Calculations on CsAu3AsCl (space group P3m1) with PBE yield an average volume per atom of 33 Å³ per atom. Calculations on ScMn6Sn6 (space group P6/mmm) (spins ferromagnetic) with PBE (remark: doubtful: it includes the strain energy of another functional's geometry) yield a formation energy per atom of 0.0 eV per atom. Calculations on Y3TlZnP4 (space group P-43m) with r2SCAN yield an elastic tensor component C44 of 6.00 GPa. With r2SCAN, we obtain for Ag2In (space group Cm) (+2.4% biaxial strain in the (001) plane, other dimensions held) a nearest-neighbor distance averaged over all atoms of 2.954 Å, a minimum first-shell distance around In of 2.940 Å and a first-shell In bond distance (max.) of 3.228 Å. Calculations on Bi₂SeTe₂ (space group R3m) with PBE+D3(BJ) yield a G_H of 23.93 GPa, a VRH Young's modulus of 59.75 GPa, an elastic tensor component C11 of 78.55 GPa, an elastic tensor component C12 of 21.16 GPa and an elastic tensor component C13 of 27.93 GPa. Calculations on TaBiSb₂O₁₀ (space group Pm) with PBE yield a mass per unit volume of 6.288 g cm⁻³, a nearest-neighbor distance averaged over all atoms of 1.979 Å, a length of lattice vector a of 3.916 Å, a cell length b of 3.964 Å, a cell parameter along the c axis of 13.50 Å and a lattice angle β of the conventional cell of 90.04 °. With PBE, we obtain for Li₃Bi (space group P6₃/mmc) (ε_[0001] = -1.6%, uniaxial) an average lateral strain of 0.035 %. Calculations on MoAl₅ (space group R3̄c) with PBE yield an average volume per atom of 16 Å³ per atom. In the lab, it shows a volume of 15.47 Å³/atom (diffraction).